Simulation summary

Q: What does GGA-PBEsol give for trigonal CaZrN2O8 (space group P-3) (remark: doubtful: two programs disagree under PBEsol)?
A: The Poisson's ratio (Hill average) is 0.291, the transverse speed of sound in a polycrystal is 2.802 km/s and the elastic Debye temperature is 419.8 K.

Task: estimate the r²SCAN result for cubic Ba2CdSeO6 (space group Fm-3m).
Answer: Poisson's ratio (Hill average) 0.280, longitudinal speed of sound in a polycrystal 5.684 km/s, transverse speed of sound in a polycrystal 3.140 km/s and elastic Debye temperature 435.3 K

Q: What does SOGGA give for cubic Ir3GaC (space group Pm-3m)?
A: The Poisson's ratio (Hill average) is 0.417, the longitudinal speed of sound in a polycrystal is 4.688 km/s, the transverse speed of sound in a polycrystal is 1.764 km/s and the elastic Debye temperature is 252.2 K.

Task: estimate the r²SCAN result for cubic MgHf3N4 (space group Pm-3m).
Answer: Poisson's ratio (Hill average) 0.208, longitudinal speed of sound in a polycrystal 6.709 km/s, transverse speed of sound in a polycrystal 4.072 km/s and elastic Debye temperature 597.2 K

Q: What does GGA-PBEsol give for cubic NbCo4Al (space group F-43m)?
A: The Poisson's ratio (Hill average) is 0.316, the longitudinal speed of sound in a polycrystal is 6.712 km/s, the transverse speed of sound in a polycrystal is 3.482 km/s and the elastic Debye temperature is 510.1 K.

Q: What does vdW-DF2 give for cubic TiWCo6 (space group Fm-3m)?
A: The Poisson's ratio (Hill average) is 0.262, the longitudinal speed of sound in a polycrystal is 6.106 km/s, the transverse speed of sound in a polycrystal is 3.467 km/s and the elastic Debye temperature is 498.5 K.

Task: estimate the rev-vdW-DF2 result for rhombohedral SrIn2O4 (space group R-3m) (constrained to the SrBi2O4 lattice).
Answer: Poisson's ratio (Hill average) 0.166

Q: What does GGA-PBEsol give for cubic Mn2FeAs (space group F-43m)?
A: The Poisson's ratio (Hill average) is 0.332, the longitudinal speed of sound in a polycrystal is 6.316 km/s, the transverse speed of sound in a polycrystal is 3.170 km/s and the elastic Debye temperature is 473.2 K.

Q: What does MACE-MPA-0+D3(BJ) (machine-learned potential) give for TiNBr (space group R-3m) (on the lattice of ZrNBr)?
A: The Poisson's ratio (Hill average) is 0.214.

Task: estimate the HSE result for cubic Ba3SrPo4 (space group Pm-3m).
Answer: Poisson's ratio (Hill average) 0.249, longitudinal speed of sound in a polycrystal 2.828 km/s, transverse speed of sound in a polycrystal 1.634 km/s and elastic Debye temperature 152.1 K

Q: What does vdW-DF-C09 give for MnNi3S4 (space group P-43m)?
A: The Poisson's ratio (Hill average) is 0.333, the longitudinal speed of sound in a polycrystal is 4.923 km/s, the transverse speed of sound in a polycrystal is 2.465 km/s and the elastic Debye temperature is 324.9 K.

Q: What does HSE give for cubic CaSiS3 (space group Pm-3m)?
A: The Poisson's ratio (Hill average) is 0.263, the longitudinal speed of sound in a polycrystal is 7.080 km/s, the transverse speed of sound in a polycrystal is 4.016 km/s and the elastic Debye temperature is 496.7 K.

Q: What does GGA-PBEsol give for Cs2PtBr6 (space group Fm-3m) (on the lattice of Cs2NpBr6)?
A: The Poisson's ratio (Hill average) is 0.194, the longitudinal speed of sound in a polycrystal is 1.488 km/s, the transverse speed of sound in a polycrystal is 0.917 km/s and the elastic Debye temperature is 90.55 K.

Task: estimate the GGA-PBEsol result for cubic Cs2NaYbI6 (space group Fm-3m).
Answer: Poisson's ratio (Hill average) 0.286, longitudinal speed of sound in a polycrystal 2.263 km/s, transverse speed of sound in a polycrystal 1.240 km/s and elastic Debye temperature 117.1 K

Task: estimate the HSE result for FeIn4 (space group Im-3m) (remark: doubtful).
Answer: Poisson's ratio (Hill average) 0.271, longitudinal speed of sound in a polycrystal 3.527 km/s, transverse speed of sound in a polycrystal 1.978 km/s and elastic Debye temperature 225.3 K

Q: What does r²SCAN give for cubic Ni4CuIn (space group F-43m)?
A: The Poisson's ratio (Hill average) is 0.352, the longitudinal speed of sound in a polycrystal is 5.227 km/s, the transverse speed of sound in a polycrystal is 2.497 km/s and the elastic Debye temperature is 362.0 K.

Task: estimate the GGA-PBEsol result for cubic Ba2ZnWO6 (space group Fm-3m).
Answer: Poisson's ratio (Hill average) 0.309, longitudinal speed of sound in a polycrystal 5.394 km/s, transverse speed of sound in a polycrystal 2.836 km/s and elastic Debye temperature 399.2 K

Q: What does r²SCAN give for ScMnGe (space group I4/mmm)?
A: The Poisson's ratio (Hill average) is 0.195, the longitudinal speed of sound in a polycrystal is 5.578 km/s, the transverse speed of sound in a polycrystal is 3.434 km/s and the elastic Debye temperature is 431.4 K.

Q: What does r²SCAN give for Rh7Cd (space group Fm-3m)?
A: The Poisson's ratio (Hill average) is 0.284, the longitudinal speed of sound in a polycrystal is 5.839 km/s, the transverse speed of sound in a polycrystal is 3.206 km/s and the elastic Debye temperature is 437.7 K.

Task: estimate the MACE-MPA-0 (machine-learned potential) result for cubic LuAu2Sn (space group Fm-3m).
Answer: Poisson's ratio (Hill average) 0.424

Q: What does r²SCAN give for orthorhombic CoPtPd2 (space group Pmm2)?
A: The Poisson's ratio (Hill average) is 0.353, the longitudinal speed of sound in a polycrystal is 4.583 km/s, the transverse speed of sound in a polycrystal is 2.183 km/s and the elastic Debye temperature is 301.8 K.

Task: estimate the GGA-PBEsol result for BaSnS3 (space group Pm-3m) (at 12 GPa).
Answer: Poisson's ratio (Hill average) 0.312, longitudinal speed of sound in a polycrystal 5.800 km/s, transverse speed of sound in a polycrystal 3.029 km/s and elastic Debye temperature 360.3 K

Task: estimate the GGA-PBEsol result for BaPbTaNbO6 (space group F-43m).
Answer: Poisson's ratio (Hill average) 0.355, longitudinal speed of sound in a polycrystal 5.594 km/s, transverse speed of sound in a polycrystal 2.655 km/s and elastic Debye temperature 374.8 K

Q: What does r²SCAN give for monoclinic Ba2Zn2Ge (space group C2/c)?
A: The Poisson's ratio (Hill average) is 0.353, the longitudinal speed of sound in a polycrystal is 2.757 km/s, the transverse speed of sound in a polycrystal is 1.315 km/s and the elastic Debye temperature is 143.4 K.

Task: estimate the DFT-LDA result for CsNa2Bi (space group Fm-3m).
Answer: Poisson's ratio (Hill average) 0.265, longitudinal speed of sound in a polycrystal 2.623 km/s, transverse speed of sound in a polycrystal 1.484 km/s and elastic Debye temperature 155.2 K

Task: estimate the HSEsol+SOC result for B1 GaN.
Answer: Poisson's ratio (Hill average) 0.229, longitudinal speed of sound in a polycrystal 8.093 km/s, transverse speed of sound in a polycrystal 4.796 km/s and elastic Debye temperature 756.9 K
Experimentally, GaN (P63mc) has a Poisson's ratio of 0.18 (single crystal, 298 K) and a transverse speed of sound of 4.44 km/s (from the single-crystal elastic constants). Experimentally, GaN (wurtzite, P63mc) has a longitudinal speed of sound of 8 km/s and a Debye temperature of 600 K.

Task: estimate the r²SCAN result for monoclinic Mn3Fe2IrSi6 (space group C2/m) (remark: doubtful).
Answer: Poisson's ratio (Hill average) 0.318 and longitudinal speed of sound in a polycrystal 7.149 km/s

Q: What does GGA-PBEsol give for cubic KBaAs (space group F-43m) (constrained to the KBaSb lattice)?
A: The Poisson's ratio (Hill average) is 0.214, the longitudinal speed of sound in a polycrystal is 2.684 km/s, the transverse speed of sound in a polycrystal is 1.619 km/s and the elastic Debye temperature is 150.0 K.

Task: estimate the r²SCAN result for Sr3SnS (space group Pm-3m).
Answer: Poisson's ratio (Hill average) 0.208, longitudinal speed of sound in a polycrystal 4.256 km/s, transverse speed of sound in a polycrystal 2.583 km/s and elastic Debye temperature 257.3 K

Task: estimate the HSE result for rhombohedral CaNiCl6 (space group R-3) (remark: doubtful: two programs disagree under PBEsol).
Answer: Poisson's ratio (Hill average) 0.278

Task: estimate the GGA-PBEsol result for W7Ni (space group Im-3m).
Answer: Poisson's ratio (Hill average) 0.313, longitudinal speed of sound in a polycrystal 5.115 km/s, transverse speed of sound in a polycrystal 2.670 km/s and elastic Debye temperature 359.4 K

Q: What does r²SCAN give for cubic Si3Bi4 (space group P-43m)?
A: The Poisson's ratio (Hill average) is 0.292, the longitudinal speed of sound in a polycrystal is 3.162 km/s, the transverse speed of sound in a polycrystal is 1.713 km/s and the elastic Debye temperature is 180.5 K.